First-principles data

[r²SCAN+rVV10] Ga2SnSe3 (R3m): atomic volume = 27.0 Å3/atom
[r²SCAN] Cs5Rb4AuO (Cmcm): atomic volume = 74.5 Å3/atom
[r²SCAN] KCuHgSiTe4 (P31): atomic volume = 32.0 Å3/atom
[r²SCAN+rVV10] beta-SnS: atomic volume = 23.9 Å3/atom [lab value: SnS (Pnma): volume 24.31 Å³/atom (diffraction)]
[r²SCAN] ZrAuAl (F-43m): atomic volume = 20.8 Å3/atom
[r²SCAN+rVV10] KIrTe2 (R-3m): atomic volume = 27.7 Å3/atom
[r²SCAN] YScAl6 (P4/mmm): atomic volume = 18.1 Å3/atom
[r²SCAN] Sc2Au5Al (P4/mmm): atomic volume = 18.0 Å3/atom